Computed values

We ran r2SCAN+U on MnNbO3 [P-1] and found that its bulk modulus is 163 GPa.
We ran r2SCAN+rVV10 on K3SbTe3Se [R3m] and found that its bulk modulus is 15 GPa.
We ran r2SCAN+U+rVV10 on Mn(SO4)2 (manganese(IV) sulfate) [P-3] and found that its bulk modulus is 35 GPa.
When W4Tc [P42/mmc] is calculated with r2SCAN, the bulk modulus is 318 GPa.
We ran r2SCAN+rVV10 on Ca2TeBr2 [P-3m1] and found that its bulk modulus is 22 GPa.
We ran r2SCAN on MnNi6Be3Si2 [P4/mmm] and found that its bulk modulus is 189 GPa.
When MgV4O5 [I4/m] is calculated with r2SCAN+U, the bulk modulus is 181 GPa.
When CsAgMoS4 [P2] is calculated with r2SCAN+rVV10, the bulk modulus is 20 GPa.
We ran r2SCAN on MgAl2O4 [Pmn21] and found that its bulk modulus is 99 GPa. In experiments on MgAl2O4 (spinel, Fd-3m), the bulk modulus is 197 GPa (adiabatic).
We ran PBEsol on Mn2VGa [Fm-3m] and found that its bulk modulus is 217 GPa.
We ran r2SCAN+U on CuCrO4 (copper(II) chromate) [Cmcm] and found that its bulk modulus is 82 GPa.
We ran r2SCAN+U on FePO4 [Pbca] and found that its bulk modulus is 7 GPa. Experimentally, FePO4 (P3121) has a bulk modulus of 24.2 GPa (high-pressure neutron powder diffraction).
When MgMnF6 [R-3] is calculated with r2SCAN, the bulk modulus is 32 GPa.
We ran r2SCAN+U on Li3Cu3Ni2O8 [R-3m] and found that its bulk modulus is 155 GPa.
When Cs3Fe3Ru4O16 [P-43m] is calculated with r2SCAN+U, the bulk modulus is 37 GPa.
When Sc4TcRuCdAl [P4/mmm] is calculated with r2SCAN, the bulk modulus is 105 GPa.